[r²SCAN] Ba2AgO3 (space group #71): shear modulus G = 40 GPa, modulus of elasticity = 103 GPa
[DD-r2SCANH] TiO2 (space group Pnma): calculated band-gap energy = 5.86 eV [observed: TiO2 (anatase, I41/amd): band gap 3.2 eV (bulk value)]
[r²SCAN] Ta2O5 (space group #12): calculated Eg^dir = 3.62 eV [observed: Ta2O5 (Amm2): band gap 4.0 eV (powder, diffuse reflectance)]
[r²SCAN] Sr3O2(SO4) (space group #36): magnetization M = 0.00 μB per atom
[GGA-PBEsol] Cr3Al3C (space group #227) (remark: the magnetic order is undecided): maximum atomic magnetic moment μ_max = 0.23 Bohr magnetons, saturation magnetization = 0.00 T, absolute DOS spin polarization at EF = 0.00 %, energy of the lowest non-ferromagnetic order relative to the ferromagnetic state = -1 meV per magnetic atom
[r2SCAN+rVV10] GeW2S6 (space group #12): ρ = 6.15 g cm⁻³, E_hull (compound itself excluded from the hull) = 140 meV/atom, E_coh per atom = 4.97 eV atom⁻¹, total density of states (TDOS) at EF = 0.23 per eV per atom
[PBEsol+U+V] FeIrO3 (space group #194), element: Fe: mean U_LR = 6.42 eV, average metal–ligand intersite Hubbard V from linear response = 1.20 eV, d-orbital contribution to the valence band maximum from PBEsol+U+V = 53 %
[r2SCAN+rVV10] Cr2SnBi4 (space group #127): maximum atomic magnetic moment μ_max = 3.79 Bohr magnetons, saturation magnetization = 0.00 T, absolute DOS spin polarization at EF = 0.00 %, energy of the lowest non-ferromagnetic order relative to the ferromagnetic state = -77 meV per magnetic atom
[r2SCAN+rVV10] NiAs-type MgTe (space group P63/mmc): atomic volume = 27.3 A^3/atom [observed: MgTe (P63mc): volume 33.00 Å³/atom (diffraction)]
[r2SCAN+rVV10] La3GaP4 (space group #166): formation energy = -1.26 eV atom⁻¹
[rev-vdW-DF2] PtWSe4 (space group #149): ρ = 9.09 g cm⁻³, total density of states (TDOS) at EF = 0.10 per eV per atom
[r²SCAN] AlIrO3 (space group C2/m): atomic volume = 10.8 A^3/atom
[r²SCAN] Hf2Zn (space group I4/mmm): atomic volume = 19.5 A^3/atom
[r2SCAN+rVV10] SnVO3F (space group #31) (remark: the magnetic order is undecided): magnetization M = 0.33 μB per atom
[r²SCAN] TaV2In (space group P4/mmm): atomic volume = 17.1 A^3/atom
[r²SCAN] Fe2Ga3 (space group #164): ρ = 7.24 g cm⁻³, E_hull (compound itself excluded from the hull) = 9 meV/atom, E_coh per atom = 3.67 eV atom⁻¹, total density of states (TDOS) at EF = 0.30 per eV per atom
[HSE06] NaAlVO4F (space group #15): calculated Eg^dir = 4.96 eV
[r2SCAN+rVV10] Sn3Te2S10 (space group #12): ρ = 4.32 g cm⁻³, E_coh per atom = 3.35 eV atom⁻¹
[PBEsol+DMFT at 600 K with J = 0.2 eV and a fixed double counting] Li5Ni4N4 (space group #187), j: 0.2, double counting: fixed, bands: pbesol, kelvin: 600: minimum of the magnetic-ion character at the VBM and at the CBM (DMFT, 0 if gapless or if the gap is set by a wide band) = 0.00 %
[r²SCAN] La2HfO4 (space group #8): ρ = 7.10 g cm⁻³, E_hull (compound itself excluded from the hull) = 67 meV/atom, E_coh per atom = 7.07 eV atom⁻¹
[r²SCAN] CoAlO3 (space group #161): formation energy = -2.31 eV atom⁻¹
[r²SCAN] Pb2HfReO6 (space group #12): atomic volume = 13.4 A^3/atom
[PBEsol+DMFT at 600 K, paramagnetic] MgMn6O12 (space group #9): largest instantaneous local magnetic moment along one axis from DMFT = 3.95 Bohr magnetons, largest long-lived local moment along one axis in paramagnetic DMFT = 3.86 Bohr magnetons, Eg (DMFT, paramagnetic) = 1.7 eV
[r2SCAN+U] Mn3PdF8 (space group #65): shear modulus G = 26 GPa, modulus of elasticity = 73 GPa